Compound	Space group	System	Functional	Remark	Result	experiment
orthorhombic Ag2SiTe3(0 1 0) slab	Imm2	19.4 Å film	HSEsol+SOC	doubtful: the gap is so narrow that the bands may be crossed or inverted	computed Eg^dir 0.131 eV	-
orthorhombic ordered Mg0.5Zn0.5Te(0 1 0) slab	Pna21	4.4 Å film	HISS	-	computed Eg^dir 4.024 eV	-
tetragonal Mg2CdZn2Te5	I-4m2	-	HSE03	-	computed Eg^dir 2.073 eV; harmonic mean of the directional hole effective masses 0.349 m_0	-
Cd3Hg2Se2Te3	Cm	(010) surface, 9.0 Å film	DFT-HSE06	-	computed Eg^dir 1.723 eV	-
rhombohedral KAcSeTe	R3m	-	DFT-PBEsol	-	computed Eg^dir 2.244 eV	-
B1 sodium hydride(0 0 1) slab	-	9.6 Å film	DFT-PBEsol	-	computed Eg^dir 4.064 eV	-
BaZnSe2	P42/m	(101) surface, 4.3 Å film	DFT-HSE06	-	computed Eg^dir 3.023 eV	-
tetragonal SrTe3(1 0 0) slab	P-421m	11.6 Å film	HISS	-	computed Eg^dir 1.608 eV	-
InTaO4	Cmmm	(100) surface, 10.1 Å film	DFT-PBEsol	doubtful: the gap is so narrow that the bands may be crossed or inverted	computed Eg^dir 0.104 eV	-
tetragonal RbSrCl2Br(1 0 1) slab	P4/mbm	9.4 Å film	DFT (LDA)	-	computed Eg^dir 3.821 eV	-
rhombohedral Ga2Al3PAs4(11-20) slab	R3m	8.0 Å film	DFT-HSE06	-	computed Eg^dir 2.168 eV	-
orthorhombic Ga3PAs2(0 1 0) slab	Cmc21	10.2 Å film	BEEF-vdW	-	computed Eg^dir 1.145 eV	-
AgCuIn2Te4	I-42m	-	DFT-HSE06	-	computed Eg^dir 0.703 eV	-
tetragonal calcium tungstate	I41/amd	-	DFT-HSE06	-	computed Eg^dir 6.119 eV	-
orthorhombic CsCNSe(1 0 0) slab	Pnma	12.1 Å film	DFT-HSE06	-	computed Eg^dir 4.747 eV	-
rhombohedral Ga4N3P(11-20) slab	R3m	8.3 Å film	DFT-HSE06	-	computed Eg^dir 1.279 eV	-
LiMgN	F-43m	(110) surface, 7.0 Å film	DFT-HSE06	-	computed Eg^dir 2.252 eV	bulk LiMgN (alloy, Fm-3m): band gap 3.2 eV (photoacoustic spectroscopy)
tetragonal RbK2H2F(1 1 0) slab	I4/mmm	5.6 Å film	DFT-HSE06	-	computed Eg^dir 3.714 eV	-
monoclinic BaH4O2Br2(0 0 1) slab	C2/c	15.2 Å film	DFT-HSE06	-	computed Eg^dir 5.598 eV	-
rutile hafnia(0 0 1) slab	-	4.8 Å film	DFT-r2SCAN	-	computed Eg^dir 3.095 eV	bulk HfO2 (monoclinic, P21/c): smallest direct gap 5.61 eV (powder, 300 K, diffuse reflectance)
orthorhombic silicon monoselenide	Cmc21	-	HSE06+D3	doubtful	computed Eg^dir 0.715 eV; harmonic mean of the directional hole effective masses 0.361 m_0	-
Al2SbBi	-	(110) film, about 9 Å thick, with As for the outermost Bi	DFT-HSE06	-	computed Eg^dir 1.527 eV	-
trigonal BaMgBiH	P3m1	-	DFT-HSE06	-	computed Eg^dir 2.247 eV; harmonic mean of the directional hole effective masses 0.331 m_0	-
tetragonal Cs2MgCl4	I4/mmm	-	N12-SX	-	computed Eg^dir 6.463 eV	-
SrSiAs2O8	-	(100) film, about 12 Å thick (on the ordered crystal's own axes), with Se for the outermost O	HISS	-	computed Eg^dir 0.285 eV	-
K2NiF4-type dicalcium silicate	-	-	HSEsol	-	computed Eg^dir 6.856 eV	-
tetragonal LaInOSe2(1 0 1) slab	P4/nmm	7.8 Å film	HSEsol	-	computed Eg^dir 2.252 eV	-
tetragonal ordered Ba0.25Sr0.75S	P4/mmm	-	BEEF-vdW	-	computed Eg^dir 2.517 eV	-
tetragonal rubidium calcium chloride(1 0 1) slab	P4/mbm	6.5 Å film	DFT-HSE06	-	computed Eg^dir 5.623 eV	-
monoclinic InGa3AlSb5(0 1 0) slab	Cm	8.8 Å film	DFT-PBEsol	-	computed Eg^dir 0.619 eV	-
monoclinic LaTl5Te4	C2/m	-	HSE12	-	computed Eg^dir 1.903 eV	-
Li3BrI2	Imm2	(010) surface, 13.1 Å film	optB86b-vdW	-	computed Eg^dir 4.285 eV	-